a (100)-oriented Fr₂MoOCl₅ surface (I4mm) (10.9 Å film) was studied in r²SCAN+D3(BJ)-ATM, where its maximum local spin moment equals 0.466 μB. Experiment gives undoped Ta2O5 (Amm2) a band gap of 4.0 eV (powder, diffuse reflectance). Within hybrid DFT (HSE06), the point defect Se_O (site 3 of 3) in Ta₂O₅ (tantalum pentoxide) (Cmmm) (5% Se) is found to have a theoretical largest energy gap near the Fermi level of 2.611 eV and a theoretical energy gap between occupied and unoccupied states of 2.611 eV. The point defect Al_Cd in K₂NaCdF₆ (I4/m) (1 in 4) was studied in DFT (r2SCAN) (remark: doubtful: the average over energy may be far from the value at the Fermi level itself, and can even change the other way), where its density of states within about 0.4 eV of the Fermi energy equals 0.469 states/eV per atom. AlGe₂₇C₄ (Cm) was studied in SOGGA, where its density of states within about 0.4 eV of the Fermi energy equals 0.138 states/eV per atom. Within HSE12, the neutral point defect P_Al (site 2 of 4) in ordered AlP₀.₂₅As₀.₇₅ (Pmn2₁) (32-atom cell) is found to have a theoretical largest energy gap near the Fermi level of 0.774 eV and a theoretical energy gap between occupied and unoccupied states of 0.450 eV. A neutral Al interstitial in Al7P2As3Sb2 (R3m) (56-atom cell) was studied in hybrid DFT (HSE06), where its theoretical energy gap between occupied and unoccupied states equals 0.000 eV. Within DFT (r2SCAN), a neutral Ni vacancy in ZrNi4P2 (P42/mnm) (28-atom cell) is found to have a density of states within about 0.4 eV of the Fermi energy of 0.688 states/eV per atom. Mg₂VBr₆ (C2/m) was studied in DFT (r2SCAN) (remark: doubtful: it includes the strain energy of another functional's geometry), where its formation energy equals -1.70 eV atom⁻¹. The neutral point defect V_N (next to 3 Hf and 2 Zr) in Hf₂ZrN₄ (Cmcm) (42-atom cell) was studied in hybrid DFT (HSE06), where its theoretical largest energy gap near the Fermi level equals 0.621 eV and its theoretical energy gap between occupied and unoccupied states equals 0.000 eV. Within hybrid DFT (HSE06), the neutral point defect V_Ga (6-fold site) in Ni₆ZnGa₈ (R-3) (30-atom cell, from the pure elements) (remark: doubtful: it includes the strain energy of another functional's geometry) is found to have a ΔEf of 2.48 eV. Within DFT (PBEsol), Mn substituting for Cu in Cu2ZnSnSe4 (I-42m) (1 in 8) (remark: doubtful: the moment doesn't fit the electron count, so bands are partly filled on this k-mesh) is found to have a total spin magnetic moment of the cell of 4.518 μB and a maximum local spin moment of 4.031 μB. a (110)-oriented IrCoCuAl surface (F-43m) (8.2 Å film) was studied in HSE03, where its density of states within about 0.2 eV of the Fermi energy equals 0.367 states/eV per atom, its spin polarization near the Fermi level equals -2.79 % and its maximum local spin moment equals 2.090 μB. In experiments on TiO2 (P42/mnm), the bulk modulus is 206 GPa (rutile). Within vdW-DF-cx, rutile titanium dioxide (P4₂/mnm) is found to have a bulk modulus B of 228 GPa. Within DFT (r2SCAN), ScRh₂Sn (P4/mmm) is found to have a mean atomic volume of 16.5 Å3/atom. Within DFT (r2SCAN), a (10-10)-oriented Ga₂AlSb₃ surface (P6₃mc) (11.2 Å film) is found to have a conduction band minimum below the vacuum level of 4.05 eV. a (100)-oriented Ca₂IrPdZn surface (Imm2) (4.2 Å film) was studied in optB88-vdW (remark: doubtful: it includes the strain energy of another functional's geometry), where its surface energy per unit area equals 1.32 J m⁻². Sn substituting for Al in HfAlC2 (P4/mmm) (1 in 8) was studied in r²SCAN+SOC, where its substitutional energy equals 1.67 eV. A neutral S vacancy (site 1 of 2) in TiP2S6 (R3) (36-atom cell) was studied in HSE06+D3(BJ), where its theoretical largest energy gap near the Fermi level equals 1.882 eV and its theoretical energy gap between occupied and unoccupied states equals 1.882 eV. a (110)-oriented RuFeIrSi surface (F-43m) (6.2 Å film) was studied in DFT (PBEsol), where its E_vac − EF equals 4.95 eV. Within DFT (r2SCAN), MgMnIn₄Se₈ (R3m) (remark: not the ground state) is found to have a density of states within about 0.4 eV of the Fermi energy of 0.099 states/eV per atom, a spin polarization near the Fermi level of 93.17 % and a maximum local spin moment of 4.502 μB. Y2Pt4Al3Ge (P-4m2) was studied in r²SCAN+SOC, where its density of states within about 0.4 eV of the Fermi energy equals 0.418 states/eV per atom. The point defect Co_Pd in orthorhombic TiPd martensite (6.25% Co) was studied in hybrid DFT (HSE06) (remark: doubtful: the cells may differ in a second way, such as a distortion that only some of them made, so their differences needn't come from the stated change), where its density of states within about 0.4 eV of the Fermi energy equals 0.672 states/eV per atom. Within hybrid DFT (HSE06), a neutral S-on-Pb antisite (site 2 of 3) in Pb3SnSSe3 (P1) (32-atom cell) (remark: doubtful: the cells may differ in a second way, such as a distortion that only some of them made, so their differences needn't come from the stated change) is found to have a theoretical largest energy gap near the Fermi level of 0.714 eV and a theoretical energy gap between occupied and unoccupied states of 0.714 eV. Within DFT (PBEsol), a (110)-oriented CoNi₂B surface (Cmcm) (10.3 Å film) is found to have a surface energy per unit area of 2.83 J m⁻². Within DFT (r2SCAN), the point defect Li_Pd (site 3 of 3) in Ti₄Pd₅Zn (P4/mmm) (1 in 20) is found to have a substitutional energy of 1.16 eV. Within hybrid DFT (HSE06), the neutral point defect V_Br (site 2 of 2) in ordered K₀.₅Na₀.₅SrBr₃ (R3) (30-atom cell, from the pure elements) is found to have a ΔEf of 4.27 eV. Al3B5N5P3 (Cm) was studied in vdW-DF2, where its theoretical largest energy gap near the Fermi level equals 1.137 eV and its theoretical energy gap between occupied and unoccupied states equals 1.137 eV. Within vdW-DF2, the (11-20) surface of BaAgBi (P-6m2) (7.3 Å film) is found to have an E_vac − EF of 3.71 eV. a (110)-oriented La₂YNi surface (P4mm) (7.4 Å film) was studied in vdW-DF, where its E_vac − EF equals 2.10 eV. Within DFT (LDA), a (010)-oriented RhCoCuAl₃ surface (Amm2) (10.4 Å film) (remark: doubtful: it includes the strain energy of another functional's geometry) is found to have a surface energy per unit area of 1.97 J m⁻². Within LAK, the neutral point defect V_Al (site 1 of 3) in Ga₃Al₃PAs₅ (Pm) (24-atom cell) is found to have a theoretical largest energy gap near the Fermi level of 1.521 eV and a theoretical energy gap between occupied and unoccupied states of 0.000 eV. Within HSE03, a 2D slab of ordered Zr₀.₇₅Ti₀.₂₅SSe (remark: doubtful) is found to have an IP of 5.94 eV.